First-principles data

| crystal | space group | method | result | experiment |
|---|---|---|---|---|
| copper dibromide (CuBr₂) | C2/m | r2SCAN+rVV10 | maximum magnetic moment on an individual atom 0.47 μ_B; saturation magnetization 0.00 T | ordered moment 0.39 μB (for Cu, 1.8 K, neutron powder diffraction) |
| Pb₃Ag₂Se₄ | R3̄m | r2SCAN+rVV10 | calculated derivative of the energy gap with respect to ln V 1.25 eV; band gap pressure coefficient -21.4 meV per GPa; calculated volume deformation potential of the minimum direct band gap 1.00 eV | - |
| Pt₂Yb₂Br | R3̄m | r2SCAN meta-GGA | net magnetic moment μ 0.1 μ_B/atom | - |
| Sr₂PI | R3̄m | HSEsol | calculated minimum vertical gap between the valence and conduction bands 2.32 eV; mass density 4.11 g cm⁻³; signed distance to the hull of all other phases (positive above) -71 meV/atom | - |